First-principles data

vdW-DF2 run on monoclinic CrS (chromous sulfide) [#15] finished: E_form = -0.60 eV/atom [experiment: formation enthalpy = -0.8066 eV/atom (monoclinic, 298 K)]
vdW-DF2 run on zinc-blende AlAs [F-43m] finished: E_form = -0.67 eV/atom [experiment: formation enthalpy = -0.6027 eV/atom (298.15 K)]
MS2 run on orthorhombic NbCuCs₂Se₄ [#70] finished: E_form = -1.02 eV/atom
LDA run on gadolinium orthoaluminate perovskite [#62] finished: E_form = -3.69 eV/atom [experiment: formation enthalpy = -1785 kJ/mol (perovskite, 298 K)]
PBEsol run on CdI2-type stannic selenide finished: E_form = -0.34 eV/atom [experiment: formation enthalpy = -124.7 kJ/mol (298 K)]
BLYP run on C15 Al₂Sc [#227] finished: E_form = -0.49 eV/atom [experiment: formation enthalpy = -141.6 kJ/mol (reaction calorimetry)]
PBEsol run on monoclinic VAlTe₂O₈ [#14] finished: E_form = -1.88 eV/atom
vdW-DF3-opt2 run on β-silver orthomolybdate finished: E_form = -1.26 eV/atom [experiment: formation enthalpy = -840.9 kJ/mol]
HSE06 run on vacancy-ordered double perovskite cesium hexabromotellurate(IV) finished: E_form = -1.17 eV/atom
r2SCAN run on 1T-ZrSe2 [P-3m1] finished: E_form = -1.58 eV/atom
revPBE run on tetragonal zircon bismuth vanadium tetraoxide [#141] finished: E_form = -1.85 eV/atom
revPBE+D3 run on B1 dysprosium monoarsenide finished: E_form = -1.59 eV/atom [experiment: formation enthalpy = -1.69 eV/atom (NaCl structure)]
r2SCAN+rVV10 run on orthorhombic HgBaSe₂ [#26] finished: E_form = -1.36 eV/atom
PBE run on cubic perovskite barium metatitanate finished: E_form = -3.09 eV/atom [experiment: BaTiO3 (P4mm): formation enthalpy = -397.6 kcal/mol (298 K)]
PBE0 run on NaCrSi2O6 [C2/c] finished: E_form = -2.67 eV/atom
LAK run on monoclinic LaCsP₄O₁₂ [#4] finished: E_form = -2.69 eV/atom
PBE0 run on FeSi-type chromium monosilicide finished: E_form = 0.00 eV/atom [experiment: formation enthalpy = -13.1 kcal/mol, or -0.284 eV/atom (298 K)]
LDA run on cubic Sn₃Ce [#221] finished: E_form = -0.57 eV/atom [experiment: formation enthalpy = -49.08 kcal/mol (AuCu3 type, 298 K, DTA)]
revTPSS run on pyrite-type MnSe2 [Pa-3] finished: E_form = -0.34 eV/atom [experiment: formation enthalpy = -40 kcal/mol]
optB88-vdW run on Rb3Ti3O(PO4)3(P2O7) [Pca21] finished: E_form = -2.71 eV/atom
r2SCAN+D3 run on kyawthuite (BiSbO4) [C2/c] finished: E_form = -1.57 eV/atom
optB86b-vdW run on corundum-type dititanium trioxide [#167] finished: E_form = -3.11 eV/atom [experiment: formation enthalpy = -1520 kJ/mol (298 K)]
RPBE run on cubic SnMnPd₂ [#225] finished: E_form = -0.42 eV/atom
rev-vdW-DF2 run on tetragonal germanium(IV) oxide finished: E_form = -1.76 eV/atom [experiment: formation enthalpy = -580.2 kJ/mol (crII, 298.15 K)]